With HSE06 hybrid DFT, we obtain for K₂NaNbO₄ (100) (I4̄) (8.6 Å film) an EA of 0.97 eV.

With r2SCAN meta-GGA, we obtain for an Al_Ge center in Sc₄Ge₂Sb (I4̄2d) (1 in 8) an a-axis lattice constant of 8.471 Å, a c of 8.339 Å, an average of the 8 shortest interatomic distances from the doping site of 2.937 Å and a change in average atomic volume of 0.711 %.

With HSE06 hybrid DFT, we obtain for a Vac_Mn (q = 0) center (site 2 of 3) in Mn₃WO₆ (R3) (40-atom cell, from the pure elements) (remark: doubtful) an E_f of 3.38 eV.

Calculations on a Sn_As center in La₂Ir₄AsP₃ (P4̄m2) (1 in 4) with r2SCAN+SOC yield an electronic DOS in a window of about ±0.4 eV centered on the Fermi energy of 0.462 states/eV per atom.

With HSE06 hybrid DFT, we obtain for zinc-blende GaN (F-43m) an atomic volume of 11.4 Å^3/atom. Experimentally, GaN (P63mc) has a volume of 11.52 Å³/atom (diffraction).

With r2SCAN meta-GGA, we obtain for the (100) surface plane of lead tetroxide (Pb₃O₄) (Pbam) (6.8 Å film) a VBM depth below vacuum of 6.42 eV.

Calculations on monoclinic iron(III) arsenate (010) (12.2 Å film) with vdW-DF (remark: not the ground state) yield a magnetic moment per atom of 0.83 Bohr magnetons per atom.

With MS-B86bl, we obtain for a Vac_Te (q = 0) center (site 7 of 8) in HfPtPd₂Te₈ (P3m1) (36-atom cell) an electronic DOS in a window of about ±0.4 eV centered on the Fermi energy of 0.447 states/eV per atom.

Calculations on the (101) surface of Sr2Sb2Te (I4/mmm) (16.6 Å film) with HISS yield a calculated smallest direct gap of 0.415 eV.

Calculations on PdPbF₆ (112̄0) (R3̄m) (7.3 Å film) with r2SCAN meta-GGA yield a calculated smallest direct gap of 2.234 eV.

Calculations on a Fe_Ni center in Ru₂NiCuAl₄ (Cm) (1 in 4) with r2SCAN+rVV10 yield an electronic DOS in a window of about ±0.4 eV centered on the Fermi energy of 0.362 states/eV per atom.

Calculations on Sr₂SbBr (R3̄m) with HSE06 hybrid DFT yield a formation energy from the elements of -1.63 eV atom⁻¹.

Calculations on the (110) surface of WGeAs (C2/m) (12.1 Å film) with HISS+SOC yield a calculated band gap of 0.00 eV.

Calculations on the (11-20) surface of RbZnP (P-6m2) (8.1 Å film) with DFT-LDA yield a calculated smallest direct gap of 1.099 eV.

With r2SCAN meta-GGA, we obtain for the (110) surface of Ti2Nb3N5 (I4/mmm) (8.6 Å film) a mean nearest-neighbour distance of 2.112 Å, a slab thickness between the outermost nuclei of 6.955 Å and a min. internuclear distance of 1.997 Å.

With r2SCAN+SOC, we obtain for Sc₄Ir₃ (0001) (R3̄m) (21.9 Å film) an electronic DOS in a window of about ±0.2 eV centered on the Fermi energy of 0.552 states/eV per atom.

With HSE06+D3(BJ), we obtain for Si₃GeS₈ (I4̄2m) a mh* (harmonic average over directions) of 0.896 m0.

With r2SCAN meta-GGA, we obtain for ScRhAu₂ (100) (I4/mmm) (5.8 Å film) a workfunction of 4.52 eV.

With DFT (PBEsol), we obtain for Y₃Sb₂S (P3̄m1) a B0 of 74 GPa.

With r2SCAN+SOC, we obtain for BaPd₂Ga (101̄0) (P6₃/mmc) (3.8 Å film) a γ_surf of 1.15 J/m2.

Calculations on a Fe_Ti center in ilmenite-type nickel titanium oxide (1 in 8) with GAM (remark: not the ground state) yield a net spin magnetic moment per cell of 20.07 μB and a largest atomic spin magnetic moment of 3.665 μB.

With r2SCAN meta-GGA, we obtain for YSiO (R3̄m) an a-axis lattice constant of 3.783 Å and a c of 25.01 Å.

Calculations on In substituting for Hf (8-fold site) in Hf5Ge3 (P63/mcm) (1 in 20) with MACE-MPA-0 (machine-learned potential) yield a substitution energy of 2.06 eV.

Calculations on ScBi₃S₆ (P2₁/m) with HSEsol+SOC yield a calculated smallest direct gap of 1.267 eV and a mh* (harmonic average over directions) of 1.025 m0.

With SG4, we obtain for a La_Ti center (15-fold site) in Ti₅Sn₃ (P6₃/mcm) (1 in 20) (remark: doubtful: it includes the strain energy of another functional's geometry) a substitution energy of 0.46 eV.

Calculations on Li4Ba2SrCaP4 (C2/m) with DFT (PBEsol) yield a B0 of 46 GPa.

With OFR2, we obtain for Ni₃GeSi₂ (100) (P2₁/m) (11.4 Å film) a calculated band gap of 0.00 eV.

Calculations on a Vac_O (q = 0) center (site 3 of 3) in Li₅NbO₅ (C2/c) (44-atom cell) with HSE06 hybrid DFT yield a calculated widest gap in the density of states around EF of 3.463 eV and a calculated HOMO-LUMO gap of 1.613 eV.

With r2SCAN meta-GGA, we obtain for SrCuInS₃ (001) (P2₁/m) (8.1 Å film) a γ_surf of 0.45 J/m2.

With DFT (PBEsol), we obtain for Al₂BiSbO₈ (Cmmm) an effective mass of electrons of 0.19 m0.

Calculations on the (100) surface of Cu3Ge (I4/mmm) (3.7 Å film) with r2SCAN meta-GGA yield a workfunction of 4.33 eV. When Cu3Ge (ε1, orthorhombic, Pmmn) is measured, the work function is 4.47 eV (film, epitaxial on c-plane sapphire, average, calibrated against HOPG, KPFM).

Calculations on a Vac_Nb (q = 0) center (site 1 of 2) in niobium(IV) carbide (NbC) (P6₃/mmc) (48-atom cell, Nb-rich) with r2SCAN+SOC yield an E_f of 4.71 eV.